Computed values

Compound	Symmetry	System	Theory	Remark	Result	experiment
ordered LiBeP0.5Sb0.5	P4mm, No. 99	-	PBEsol on HSE06 bands+SOC	doubtful	isotropically averaged electron mobility μ_e at 300 K 164.9 cm² V⁻¹ s⁻¹; μ_e in the basal plane at 300 K 229.0 cm² V⁻¹ s⁻¹; μ_n (∥ c, T = 300 K) 36.75 cm² V⁻¹ s⁻¹; hole mobility μ_h at 300 K (averaged over directions) 235.6 cm² V⁻¹ s⁻¹; in-plane (ab) hole mobility at 300 K 275.9 cm² V⁻¹ s⁻¹; c-axis hole mobility at 300 K 154.8 cm² V⁻¹ s⁻¹	-
AlKSi	P-6m2, No. 187	-	PBEsol on HSE06 bands+SOC	-	isotropically averaged electron mobility μ_e at 300 K 221.3 cm² V⁻¹ s⁻¹; μ_e in the basal plane at 300 K 276.1 cm² V⁻¹ s⁻¹; μ_n (∥ c, T = 300 K) 111.6 cm² V⁻¹ s⁻¹; hole mobility μ_h at 300 K (averaged over directions) 154.6 cm² V⁻¹ s⁻¹; in-plane (ab) hole mobility at 300 K 203.7 cm² V⁻¹ s⁻¹; c-axis hole mobility at 300 K 56.34 cm² V⁻¹ s⁻¹	-
niningerite (magnesium sulfide)	-	-	PBEsol on HSE06 bands+SOC	-	isotropically averaged electron mobility μ_e at 300 K 139.5 cm² V⁻¹ s⁻¹	-
Ga3AlP4	P-4m2	-	PBEsol on HSE06 bands+SOC	doubtful	isotropically averaged electron mobility μ_e at 300 K 248.7 cm² V⁻¹ s⁻¹; μ_e in the basal plane at 300 K 254.2 cm² V⁻¹ s⁻¹; electron mobility μ_n (avg. in strained plane, T = 300 K) 254.2 cm² V⁻¹ s⁻¹; hole mobility μ_h at 300 K (averaged over directions) 188.2 cm² V⁻¹ s⁻¹; in-plane (ab) hole mobility at 300 K 189.0 cm² V⁻¹ s⁻¹; c-axis hole mobility at 300 K 186.7 cm² V⁻¹ s⁻¹	-
CH	P-3m1	-	PBEsol on HSE06 bands+SOC	doubtful	isotropically averaged electron mobility μ_e at 300 K 430.6 cm² V⁻¹ s⁻¹; μ_e in the basal plane at 300 K 320.0 cm² V⁻¹ s⁻¹; μ_n (∥ c, T = 300 K) 651.7 cm² V⁻¹ s⁻¹; c-axis hole mobility at 300 K 0.119 cm² V⁻¹ s⁻¹	-
CuPt-ordered GaP0.5As0.5	R3m, No. 160	-0.5% biaxial strain in the (0001) plane	PBEsol on HSE06 bands+SOC	-	isotropically averaged electron mobility μ_e at 300 K 499.6 cm² V⁻¹ s⁻¹; electron mobility μ_n (avg. in strained plane, T = 300 K) 468.7 cm² V⁻¹ s⁻¹; hole mobility μ_h at 300 K (averaged over directions) 527.8 cm² V⁻¹ s⁻¹; average μ_h in the strain plane at 300 K 704.7 cm² V⁻¹ s⁻¹	GaP0.5As0.5 (alloy, F-43m): electron mobility = 250 cm²/(V s) (single crystal, film, 1.5e+17 carriers per cm³, 300 K, epitaxial, n-type, Se, Te or Sn doped)
Ge2Si	P-3m1, No. 164	-	PBEsol on HSE06 bands+SOC	doubtful	isotropically averaged electron mobility μ_e at 300 K 903.2 cm² V⁻¹ s⁻¹; μ_e in the basal plane at 300 K 941.8 cm² V⁻¹ s⁻¹; electron mobility μ_n (avg. in strained plane, T = 300 K) 941.8 cm² V⁻¹ s⁻¹	-
B3 magnesium telluride	-	-	PBEsol on HSE06 bands+SOC	-	isotropically averaged electron mobility μ_e at 300 K 436.1 cm² V⁻¹ s⁻¹; electron mobility μ_n (avg. in strained plane, T = 300 K) 436.1 cm² V⁻¹ s⁻¹; electron drift mobility at 300 K, perpendicular to the strain plane 436.1 cm² V⁻¹ s⁻¹; hole mobility μ_h at 300 K (averaged over directions) 30.74 cm² V⁻¹ s⁻¹; average μ_h in the strain plane at 300 K 30.74 cm² V⁻¹ s⁻¹; mobility of holes along the normal to the strained plane at T = 300 K 30.74 cm² V⁻¹ s⁻¹	-
AlB2P2Sb	P3m1, No. 156	-	PBEsol on HSE06 bands+SOC	-	isotropically averaged electron mobility μ_e at 300 K 236.7 cm² V⁻¹ s⁻¹; μ_e in the basal plane at 300 K 240.8 cm² V⁻¹ s⁻¹; μ_n (∥ c, T = 300 K) 228.6 cm² V⁻¹ s⁻¹; hole mobility μ_h at 300 K (averaged over directions) 964.1 cm² V⁻¹ s⁻¹; in-plane (ab) hole mobility at 300 K 1346 cm² V⁻¹ s⁻¹; c-axis hole mobility at 300 K 200.6 cm² V⁻¹ s⁻¹	-
GeSi7	Cmm2	-	PBEsol on HSE06 bands+SOC	-	isotropically averaged electron mobility μ_e at 300 K 4671 cm² V⁻¹ s⁻¹; hole mobility μ_h at 300 K (averaged over directions) 1141 cm² V⁻¹ s⁻¹	-
ZrSrO2Te	P4mm, No. 99	-	PBEsol on HSE06 bands+SOC	-	isotropically averaged electron mobility μ_e at 300 K 50.06 cm² V⁻¹ s⁻¹; μ_e in the basal plane at 300 K 13.71 cm² V⁻¹ s⁻¹; μ_n (∥ c, T = 300 K) 122.8 cm² V⁻¹ s⁻¹; hole mobility μ_h at 300 K (averaged over directions) 19.75 cm² V⁻¹ s⁻¹; in-plane (ab) hole mobility at 300 K 29.59 cm² V⁻¹ s⁻¹; c-axis hole mobility at 300 K 0.070 cm² V⁻¹ s⁻¹	-
wurtzite zinc selenide	P63mc, No. 186	+3% uniaxial strain along [1-100]	PBEsol on HSE06 bands+SOC	-	isotropically averaged electron mobility μ_e at 300 K 712.0 cm² V⁻¹ s⁻¹; electron mobility μ_e in the loading direction at T = 300 K 703.4 cm² V⁻¹ s⁻¹; average μ_e perpendicular to the stress direction at T = 300 K 716.2 cm² V⁻¹ s⁻¹; hole mobility μ_h at 300 K (averaged over directions) 72.34 cm² V⁻¹ s⁻¹; longitudinal hole mobility μ_h (along the stress, T = 300 K) 38.90 cm² V⁻¹ s⁻¹; 300 K mobility of holes averaged over directions perpendicular to the stress 89.05 cm² V⁻¹ s⁻¹	unstrained ZnSe (F-43m): electron mobility = 600 cm²/(V s) (295 K); unstrained ZnSe (phase not stated): hole mobility = 28 cm²/(V s) (300 K, zincblende and wurtzite not distinguished)
wurtzite beryllium oxide	-	-	PBEsol on HSE06 bands+SOC	-	isotropically averaged electron mobility μ_e at 300 K 455.9 cm² V⁻¹ s⁻¹; μ_e in the basal plane at 300 K 448.1 cm² V⁻¹ s⁻¹; μ_n (∥ c, T = 300 K) 471.6 cm² V⁻¹ s⁻¹; electron mobility μ_e in the loading direction at T = 300 K 448.1 cm² V⁻¹ s⁻¹; average μ_e perpendicular to the stress direction at T = 300 K 459.9 cm² V⁻¹ s⁻¹	-
Al2GaN3	I-4m2, No. 119	-	PBEsol on HSE06 bands+SOC	-	isotropically averaged electron mobility μ_e at 300 K 567.9 cm² V⁻¹ s⁻¹; μ_e in the basal plane at 300 K 520.4 cm² V⁻¹ s⁻¹; μ_n (∥ c, T = 300 K) 663.0 cm² V⁻¹ s⁻¹; electron mobility μ_e in the loading direction at T = 300 K 663.0 cm² V⁻¹ s⁻¹; average μ_e perpendicular to the stress direction at T = 300 K 520.4 cm² V⁻¹ s⁻¹; hole mobility μ_h at 300 K (averaged over directions) 49.19 cm² V⁻¹ s⁻¹	-
WSTe	R3m, No. 160	at 1.5 GPa	PBEsol on HSE06 bands+SOC	-	isotropically averaged electron mobility μ_e at 300 K 406.0 cm² V⁻¹ s⁻¹; μ_e in the basal plane at 300 K 426.8 cm² V⁻¹ s⁻¹; μ_n (∥ c, T = 300 K) 364.4 cm² V⁻¹ s⁻¹; hole mobility μ_h at 300 K (averaged over directions) 196.8 cm² V⁻¹ s⁻¹; in-plane (ab) hole mobility at 300 K 244.3 cm² V⁻¹ s⁻¹; c-axis hole mobility at 300 K 101.8 cm² V⁻¹ s⁻¹	-
InN	F-43m	+0.8% biaxial strain in the (001) plane	PBEsol on HSE06 bands+SOC	-	isotropically averaged electron mobility μ_e at 300 K 11920 cm² V⁻¹ s⁻¹; electron mobility μ_n (avg. in strained plane, T = 300 K) 11500 cm² V⁻¹ s⁻¹; electron drift mobility at 300 K, perpendicular to the strain plane 12770 cm² V⁻¹ s⁻¹; hole mobility μ_h at 300 K (averaged over directions) 126.8 cm² V⁻¹ s⁻¹; average μ_h in the strain plane at 300 K 110.0 cm² V⁻¹ s⁻¹	unstrained InN (wurtzite, P63mc): hole mobility = 30 cm²/(V s) (300 K); unstrained InN (zincblende, F-43m): electron mobility = 220 cm²/(V s) (300 K)
AlBN2	Cm	-	PBEsol on HSE06 bands+SOC	-	isotropically averaged electron mobility μ_e at 300 K 151.5 cm² V⁻¹ s⁻¹	-
Al3PSb2	I-4m2, No. 119	-4.5% biaxial strain in the (001) plane	PBEsol on HSE06 bands+SOC	-	isotropically averaged electron mobility μ_e at 300 K 325.7 cm² V⁻¹ s⁻¹; electron mobility μ_n (avg. in strained plane, T = 300 K) 289.9 cm² V⁻¹ s⁻¹; electron drift mobility at 300 K, perpendicular to the strain plane 397.4 cm² V⁻¹ s⁻¹; hole mobility μ_h at 300 K (averaged over directions) 1312 cm² V⁻¹ s⁻¹; average μ_h in the strain plane at 300 K 1550 cm² V⁻¹ s⁻¹; mobility of holes along the normal to the strained plane at T = 300 K 835.0 cm² V⁻¹ s⁻¹	-
ordered In0.25Ga0.75N	P-43m, No. 215	-1% uniaxial strain along [110]	PBEsol on HSE06 bands+SOC	-	isotropically averaged electron mobility μ_e at 300 K 2217 cm² V⁻¹ s⁻¹; electron mobility μ_e in the loading direction at T = 300 K 2176 cm² V⁻¹ s⁻¹; average μ_e perpendicular to the stress direction at T = 300 K 2238 cm² V⁻¹ s⁻¹; hole mobility μ_h at 300 K (averaged over directions) 74.65 cm² V⁻¹ s⁻¹; longitudinal hole mobility μ_h (along the stress, T = 300 K) 138.0 cm² V⁻¹ s⁻¹; 300 K mobility of holes averaged over directions perpendicular to the stress 42.97 cm² V⁻¹ s⁻¹	-
chalcopyrite ZnGeP2	I-42d	+2.4% biaxial strain in the (001) plane	PBEsol on HSE06 bands+SOC	-	isotropically averaged electron mobility μ_e at 300 K 304.8 cm² V⁻¹ s⁻¹; electron mobility μ_n (avg. in strained plane, T = 300 K) 423.8 cm² V⁻¹ s⁻¹; electron drift mobility at 300 K, perpendicular to the strain plane 66.80 cm² V⁻¹ s⁻¹; hole mobility μ_h at 300 K (averaged over directions) 1011 cm² V⁻¹ s⁻¹; average μ_h in the strain plane at 300 K 762.9 cm² V⁻¹ s⁻¹; mobility of holes along the normal to the strained plane at T = 300 K 1506 cm² V⁻¹ s⁻¹	unstrained ZnGeP2 (I-42d): hole mobility = 20 cm²/(V s) (295 K)
γ-indium monoselenide	-	at 4.5 GPa	PBEsol on HSE06 bands+SOC	-	isotropically averaged electron mobility μ_e at 300 K 1457 cm² V⁻¹ s⁻¹; μ_e in the basal plane at 300 K 1173 cm² V⁻¹ s⁻¹; μ_n (∥ c, T = 300 K) 2024 cm² V⁻¹ s⁻¹; hole mobility μ_h at 300 K (averaged over directions) 153.8 cm² V⁻¹ s⁻¹; in-plane (ab) hole mobility at 300 K 39.44 cm² V⁻¹ s⁻¹; c-axis hole mobility at 300 K 382.4 cm² V⁻¹ s⁻¹	InSe (R3m): electron mobility = 1390 cm²/(V s) (3.2e+14 carriers per cm³, in the basal plane, 295 K, Hall mobility, Hall effect); InSe (phase not stated) at ambient pressure: hole mobility = 5 cm²/(V s)
zinc-blende beryllium sulfide	-	-1.5% biaxial strain in the (110) plane	PBEsol on HSE06 bands+SOC	-	isotropically averaged electron mobility μ_e at 300 K 637.6 cm² V⁻¹ s⁻¹; electron mobility μ_n (avg. in strained plane, T = 300 K) 531.9 cm² V⁻¹ s⁻¹; electron drift mobility at 300 K, perpendicular to the strain plane 849.2 cm² V⁻¹ s⁻¹; hole mobility μ_h at 300 K (averaged over directions) 204.8 cm² V⁻¹ s⁻¹; average μ_h in the strain plane at 300 K 266.8 cm² V⁻¹ s⁻¹; mobility of holes along the normal to the strained plane at T = 300 K 80.91 cm² V⁻¹ s⁻¹	-
ordered Hf0.5Ti0.5S2	P-3m1, No. 164	+1.2% biaxial strain in the (0001) plane	PBEsol on HSE06 bands+SOC	-	isotropically averaged electron mobility μ_e at 300 K 12.44 cm² V⁻¹ s⁻¹; electron mobility μ_n (avg. in strained plane, T = 300 K) 17.05 cm² V⁻¹ s⁻¹; electron drift mobility at 300 K, perpendicular to the strain plane 3.229 cm² V⁻¹ s⁻¹; hole mobility μ_h at 300 K (averaged over directions) 33.13 cm² V⁻¹ s⁻¹; mobility of holes along the normal to the strained plane at T = 300 K 71.17 cm² V⁻¹ s⁻¹	-
AlGa2P3	I-4m2, No. 119	-	PBEsol on HSE06 bands+SOC	-	isotropically averaged electron mobility μ_e at 300 K 314.8 cm² V⁻¹ s⁻¹; μ_e in the basal plane at 300 K 301.3 cm² V⁻¹ s⁻¹; μ_n (∥ c, T = 300 K) 341.9 cm² V⁻¹ s⁻¹; hole mobility μ_h at 300 K (averaged over directions) 180.9 cm² V⁻¹ s⁻¹; in-plane (ab) hole mobility at 300 K 182.4 cm² V⁻¹ s⁻¹; c-axis hole mobility at 300 K 177.8 cm² V⁻¹ s⁻¹	-